Simulation summary

- gallium nitride (GaN) (space group P63/mmc), P = 1.5 GPa: r2SCAN+rVV10 cell volume per atom 14.5 A^3/atom [experiment: GaN (P63mc) at ambient pressure: volume = 11.52 Å³/atom (diffraction)]
- lead cadmium telluride (PbCdTe2) (space group R-3m): TPSS cell volume per atom 31.5 A^3/atom
- gallium aluminum nitride (GaAlN2) (space group P3m1): r2SCAN cell volume per atom 10.9 A^3/atom
- Y-Pd compound Y3Pd4 (space group R-3), [0001] axis strained uniaxially by +3%: LDA cell volume per atom 19.5 A^3/atom